Simulation summary

DFT-HSE06 run on ScIn2AlN4 (Amm2), at 8 GPa finished: calculated E_g (direct) = 2.577 eV
DFT-r2SCAN run on Bi1 I1 O6 Rb2 (Fm-3m), at the lattice parameters of K2BiIO6 (remark: doubtful: two programs disagree under PBEsol) finished: calculated E_g (direct) = 2.194 eV
DD-PBE0 run on K2 Se4 Tl1 V1 (I-42m), uniaxially strained by +2% along [001] finished: calculated E_g (direct) = 2.441 eV
rVV10 run on S2 Se4 Ti1 Zr2 (C2/m), +2.25% biaxial strain parallel to (010) (remark: doubtful: the gap is so narrow that the bands may be crossed or inverted) finished: calculated E_g (direct) = 0.120 eV
PBEsol+D3(BJ) run on vacancy-ordered double perovskite cesium hexabromotellurate(IV) (Fm-3m) finished: calculated E_g (direct) = 1.911 eV
HSE06+D3 run on Ag1 C1 N1 O1 (P21/m) finished: calculated E_g (direct) = 4.648 eV
TM run on As4 Ge1 Mg2 Sn1 (I-4) finished: calculated E_g (direct) = 1.007 eV
r2SCANh+SOC run on velikite (Cu2HgSnS4) finished: calculated E_g (direct) = 0.534 eV; vs expt.: optical gap 0.9 eV (at an unstated temperature)
DFT-HSE06 run on Al2 As3 Ga1 (P3m1) finished: calculated E_g (direct) = 1.989 eV
DFT-HSE06 run on Li1 Lu2 Nb1 O6 (R3) finished: calculated E_g (direct) = 5.509 eV
DFT-HSE06 run on smithsonite (zinc(II) carbonate) finished: calculated E_g (direct) = 6.816 eV
DFT-r2SCAN run on P1 Se1 Sn1 (Immm) finished: calculated E_g (direct) = 0.740 eV
DFT-HSE06 run on Mg1 O8 S2 Sr1 (P-3m1), at the lattice parameters of CaMgS2O8 finished: calculated E_g (direct) = 8.143 eV
r2SCANh run on Bi1 F1 Na2 Sr1 (P4/mmm) finished: calculated E_g (direct) = 1.425 eV
evGW@r2SCAN run on As3 Be4 Rb1 (P4/mmm) finished: calculated E_g (direct) = 1.683 eV
HSE06+D3(BJ) run on Al1 In1 S6 Si2 (Cm), uniaxially strained by -1.2% along [100] finished: calculated E_g (direct) = 2.467 eV, strain energy = 0.483 meV/atom, uniaxial normal stress (compression negative) = -0.668 GPa
DFT-HSE06 run on HfPbO4 (I-4m2) finished: calculated E_g (direct) = 3.166 eV
DD-RSH-CAM run on H6 Na1 Os1 Y1 (F-43m), 4 GPa finished: calculated E_g (direct) = 5.142 eV
DFT-HSE06 run on Mg2Cd3Se2Te3 (Imm2) finished: calculated E_g (direct) = 1.913 eV
PBEsol0 run on CaC2-type strontium acetylide, -1.2% biaxial strain parallel to (110) finished: calculated E_g (direct) = 4.419 eV
HSE12 run on Ga4 N3 P1 (I-42m) finished: calculated E_g (direct) = 2.068 eV
DD-r2SCANH run on F2 S2 Sb1 Sc1 (Pmn21) finished: calculated E_g (direct) = 4.382 eV
HSE03 run on As2 B1 Ga1 (P3m1), -1.2% biaxial strain parallel to (0001) finished: calculated E_g (direct) = 0.867 eV
DFT-HSE06 run on CN (Pnnm), +0.5% biaxial strain in the (010) plane finished: calculated E_g (direct) = 5.976 eV